DFT results

Formula  Space group  System  Theory  Result  expt.
WN2  P63/mmc  +2.4% uniaxial strain along [0001]  MS2  calculated smallest direct gap 1.667 eV  -
ordered Sn$_{0.1}$Si$_{0.4}$Ge$_{0.5}$  Imm2, #44  -2% (001) biaxial strain  DFT (PBEsol)  volume 21.9 Å³ per atom  -
fluorite-type SiO$_{2}$  -  -  HSE06@PBE  calculated smallest direct gap 3.571 eV  SiO2 (P42/mnm): optical gap 8.75 eV (single crystal, 290 K, optical absorption threshold)
Sr$_{2}$MnO$_{4}$  I4/mmm, #139  -  DFT (PBE)  volume 13.2 Å³ per atom  volume 12.80 Å³/atom (diffraction)